DFT results

r²SCAN predicts that ordered Sr$_{2.5}$Ca$_{0.5}$Zn$_{2}$(110) surface [No. 123] (10.9 Å thick film) has a density of states within about 0.2 eV of the Fermi level of 0.960 states/eV per atom.
HSE06 gives S$_{i}$ (q = 0) in Ge$_{6}$SSe$_{3}$Te$_{2}$ [No. 1] (36-atom cell, chemical potentials of the pure elements) (remark: doubtful: it includes the strain energy of another functional's geometry) a formation energy of 1.7 eV.
v2-sregTM gives CaPt$_{2}$GaSn(101) surface [No. 129] (7.9 Å thick film) a work function of 3.4 eV.
PBEsol gives Ca$_{2}$HfZr$_{3}$Ir$_{4}$ [No. 21] a calculated band gap of 0.0 eV.
PET-OMat-S (machine-learned potential) gives TaMnRuGa [No. 216] a volume of 14 Å³ per atom.
mBEEF gives v$_{Se}$ (q = 0) (site 1 of 3) in Hf$_{2}$Sn$_{2}$S$_{5}$Se$_{3}$ [No. 6] (24-atom cell, chemical potentials of the pure elements) (remark: doubtful: it includes the strain energy of another functional's geometry) a formation energy of 1.3 eV.
r²SCAN+rVV10 gives Cu$_{3}$Nb$_{2}$O$_{8}$ [No. 2] (remark: not the ground state) a largest spin moment on one atom of 0.682 μB. In the lab, it shows an ordered moment of 0.89 μB (for Cu, the larger of two copper sites' moments, at 1.6 K, by neutron diffraction, on a powder).
r²SCAN gives LaZnSi(11$\bar{2}$0) surface [No. 187] (4.2 Å thick film) a calculated band gap of 0.0 eV.
HSE12 predicts that Zn substituting for S (site 2 of 3) in V5S8 [C2/m] (1 in 16) (remark: doubtful: the cell isn't fully relaxed) has a calculated widest gap near the Fermi level of 0.981 eV, a calculated gap between filled and empty levels of 0.981 eV, a net spin moment of the cell of 20 μB and a largest spin moment on one atom of 2.011 μB.
HSE06 gives PdNi(11$\bar{2}$0) surface [No. 156] (7.9 Å thick film) (remark: doubtful: the run may have ended in a false, metastable or unconverged electronic or spin state) a density of states within about 0.2 eV of the Fermi level of 0.291 states/eV per atom, a spin polarisation near the Fermi level of -0.98 % and a largest spin moment on one atom of 1.280 μB.
r²SCAN predicts that a (010)-oriented film of In$_{5}$Ge (with a thickness of about 8 Å) has a density of states within about 0.2 eV of the Fermi level of 0.463 states/eV per atom.
HISS+SOC gives Pd$_{4}$Pt$_{2}$Ge$_{3}$ [No. 38] (remark: doubtful: the cell and its end members may not have kept one structure) an energy of mixing from Pt2Ge and Pd2Ge in the P-62m structure of -43.31 meV/atom.
r²SCAN+D3(BJ) predicts that Fe$_{Ga}$ in β-gallium selenide [No. 194] (1 out of 16) has a substitution energy of 1.7 eV.
MACE-MPA-0+D3(BJ) (machine-learned potential) gives N$_{Ga}$ (q = 0) (site 2 of 3) in InGa$_{5}$Al$_{2}$N$_{8}$ [No. 21] (32-atom cell, chemical potentials of the pure elements) a formation energy of 6.8 eV.
r²SCAN gives Ti$_{V}$ (site 3 of 4) in V$_{2}$Nb$_{2}$C$_{3}$Si [No. 156] (8.33% Ti-doped) a lattice constant a of 3.071 Å, a lattice constant c of 22.37 Å, a mean distance from the doped site to its 6 nearest neighbours of 2.152 Å and a change in volume per atom of 0.447 %.
HSE06 gives MgZn$_{2}$Te$_{3}$ [No. 36] a calculated band gap of 2.4 eV.